Mg3Co2 (P4_132) by DFT-r2SCAN -> density ρ 4.06 g/cm3, decomposition energy (negative if stable) 100 meV/atom, DOS at the Fermi level 0.48 per eV per atom
InBi (indium bismuthide) (P4/nmm), (001) face by rev-vdW-DF2 -> surface energy γ 0.3 J m⁻²
Ag6Mn5PoF36 (P1) by r²SCAN+U (remark: the magnetic order is undecided) -> net magnetization 0.2 μ_B/atom
InW2N3 (P-6m2) by DFT-r2SCAN -> shear modulus of elasticity 117 GPa, Young modulus 302 GPa
LaPSe4 (P2_1/m) by HSE06+D3 -> ΔH_f -1.0 eV/atom
ScHf4N5(001) surface (I4/m) by the study of adsorption in HSE06+D4 (starting from r²SCAN's structures) -> HSE06-D4 E_ad of H -0.64 eV, HSE06-D4 E_ad of N 0.50 eV, difference in adsorption energies ΔE_ads(H) − ΔE_ads(N) from D4-corrected HSE06 -1.14 eV
MnCo2Si3 (Cmmm) by DFT-r2SCAN -> density ρ 6.83 g/cm3, decomposition energy (negative if stable) 119 meV/atom, cohesive energy E_c 4.77 eV/atom, DOS at the Fermi level 0.28 per eV per atom
LiAl2AsS2 (I-4m2), Ge_As by the study of a defect (r²SCAN+rVV10, against HSE06's band edges) -> mid-gap defect formation energy in the most favourable chemical-potential limit 1.06 eV
ThAl4C4 (I4/m) by DFT-r2SCAN -> average sound velocity v_m 4.91 km s⁻¹, max. P-wave velocity V_P over all directions 8.36 km s⁻¹, minimum acoustic velocity v_min over all propagation directions 4.00 km s⁻¹, acoustic impedance Z (polycrystal) 43.0 MRayl, Cahill minimum thermal conductivity κ_min at 300 K 1.32 W/(m K)
RbSbO3 (Pnn2) by r²SCAN+rVV10 -> density ρ 5.58 g/cm3, decomposition energy (negative if stable) -60 meV/atom, cohesive energy E_c 4.25 eV/atom
MgSc2Se4 (magnesium scandium selenide) (Cmcm) by DFT-HSE06 -> calculated E_g^dir 1.75 eV; vs experimental value: MgSc2Se4 (Fd-3m): band gap 2.3 eV (powder, optical absorption)
La8PtUTa6O32 (P1) by DFT-r2SCAN -> ΔH_f -3.3 eV/atom
Pt12AlSn8Sb3Te12 (P1) by r²SCAN+rVV10 -> net magnetization 0.0 μ_B/atom
La2Pt2O5 (P4_2/m), N_O by the study of a defect (r²SCAN, along one configuration coordinate) -> room-temperature linewidth of the acceptor emission band 0.42 eV, Huang–Rhys parameter S of the defect center 10.1
YNi2Cu3 (P6/mmm) by DFT-r2SCAN -> net magnetization 0.0 μ_B/atom
CeSmN2 (R-3m) by DFT-PBEsol -> ΔH_f -1.6 eV/atom
NH4Mg3AlSi3O10(OH)2 (P2_1), ion: Mn2+ by a hybrid's calculation of manganese's light (HSE06 ΔSCF on r²SCAN+U's structure, scaled to measurement) -> Mn²⁺ emission energy 1.54 eV
Na5Mo7Si4N18 (P3m1), (0001) surface by DFT-r2SCAN -> surface energy γ 0.0 J m⁻²
Hf5NiSb3 (P63/mcm), (10-10) surface, no spin by DFT-r2SCAN -> WF 4.2 eV
CoN2 (cobalt pernitride) (Pnnm) by DFT-r2SCAN (remark: the magnetic order is undecided) -> net magnetization 0.2 μ_B/atom
LaY2S4 (Cmcm) by DFT-r2SCAN -> density ρ 4.39 g/cm3, decomposition energy (negative if stable) 9 meV/atom, cohesive energy E_c 5.87 eV/atom, DOS at the Fermi level 0.24 per eV per atom
RbFe12Co14Ga4 (P3m1) by DFT-r2SCAN -> density ρ 7.44 g/cm3, decomposition energy (negative if stable) 53 meV/atom, cohesive energy E_c 4.51 eV/atom, DOS at the Fermi level 0.31 per eV per atom
Cu2S3 (P-3m1) by DFT-r2SCAN -> volume per atom 16 Å³/atom
Sr15SnW8O40 (P1) by r²SCANh -> net magnetization 0.0 μ_B/atom
Mg2Hg8SeS9 (P-4m2) by r²SCAN+rVV10 -> ΔH_f -0.5 eV/atom
α-AgF2 (Pbca) by r²SCAN+rVV10 -> volume per atom 14 Å³/atom; vs experimental value: volume 13.59 Å³/atom (diffraction)
Sc2Mg3Sn3(10-12) surface (P6_3/mcm) by DFT-r2SCAN -> surface energy γ 0.8 J m⁻²
Se2S (C2) by DFT-HSE06 -> ΔH_f 0.0 eV/atom
Sc5Se5S3(100) surface (P2_1) by r²SCAN+rVV10 -> WF 5.8 eV
Cs4Na2La2H3F9(110) surface (Pm-3m) by DFT-r2SCAN -> surface energy γ 0.3 J m⁻²
L-antimony(III) oxyfluoride by rev-vdW-DF2 -> net magnetization 0.0 μ_B/atom
V6TcRh(103) surface (I4/mmm) by DFT-r2SCAN -> surface energy γ 3.3 J m⁻²